1. HfNbInAl (P4mm): HSE06 calculated band gap 0.0 eV
2. Ag3Sb (Pmmn): LDA formation energy 0.0 eV per atom; vs experimental value: formation enthalpy = -0.5199 kJ/mol, or -0.001347 eV/atom (powder)
3. WAl4 (I4/m): r2SCAN+SOC electronic DOS in a window of about ±0.2 eV centered on the Fermi energy 0.462 states/eV per atom
4. MgSr5Se6 (C2/m): r2SCAN+D4 direction-averaged optical dielectric constant 4.911, zero-frequency electronic refractive index (directional average) 2.216
5. ordered Hg0.8Zn0.2Se0.8Te0.2 (Imm2): optPBE-vdW (remark: without LO-TO splitting) maximum zone-center phonon frequency (no LO-TO splitting) 177 cm^-1
6. ordered CdS0.6Se0.4 (R3m): PBEsol mean atomic volume 26 A^3/atom
7. Sc4Te5Se (C2): OFR2 directionally averaged hole effective mass (harmonic mean) 0.205 m_e, ΔE_mix vs. R-3c Sc2Se3 and R-3c Sc2Te3 13.04 meV/atom
8. Al2Co2Si (P-3m1), +1% uniaxial strain along [0001]: HSE06 (remark: without LO-TO splitting) maximum zone-center phonon frequency (no LO-TO splitting) 391 cm^-1